Calculations on SnGe₅Si₂ in Amm2 with r2SCAN yield a lattice parameter a of 4.039 Å, a b-axis length of 8.120 Å and a unit-cell parameter c of 11.46 Å.
With r2SCAN, we obtain for MgAg₂GeSe₄ in C2 a lattice parameter a of 8.517 Å, a b-axis length of 11.37 Å, a unit-cell parameter c of 6.024 Å, a density of 5.059 g cm⁻³, a ⟨d_NN⟩ of 2.472 Å and a mean separation ⟨d⟩ between germanium and its 4 closest neighbors of 2.379 Å.
Calculations on Au₃In₄ in C2/m with r2SCAN yield a lattice parameter a of 7.596 Å, a b-axis length of 4.454 Å and a unit-cell parameter c of 9.807 Å.
With r2SCAN, we obtain for Ni substituting for Ag in AgInPtO₄ in Imma (1 in 4) a lattice parameter a of 6.280 Å, a b-axis length of 6.529 Å, a unit-cell parameter c of 9.010 Å, a ⟨d⟩ from the doped site to its 4 NNs of 2.091 Å and a change in average atomic volume of -2.206 %.
Calculations on Ca₂PtPd in Fm-3m with r2SCAN yield a lattice parameter a of 6.953 Å.
Calculations on Sb substituting for Mo (site 2 of 2) in TaMo₂ReSe₈ in Pmm2 (1 in 4) with r2SCAN+rVV10 yield a lattice parameter a of 3.402 Å, a b-axis length of 12.74 Å, a unit-cell parameter c of 5.927 Å, a ⟨d⟩ from the doped site to its 6 NNs of 2.685 Å and a change in average atomic volume of 3.777 %.
Calculations on beta-UCdO₄ with PBEsol yield a lattice parameter a of 6.864 Å, a b-axis length of 7.052 Å and a unit-cell parameter c of 3.500 Å. In the lab, it shows a = 6.849, b = 7.023, c = 3.514 Å (diffraction, on the paper's own axes).
Calculations on C substituting for B in Sc₂Rh₅GaB₂ in P4/mbm (1 in 8) with r2SCAN yield a lattice parameter a of 9.233 Å, a unit-cell parameter c of 3.071 Å, a ⟨d⟩ from the doped site to its 6 NNs of 2.171 Å and a change in average atomic volume of -0.162 %.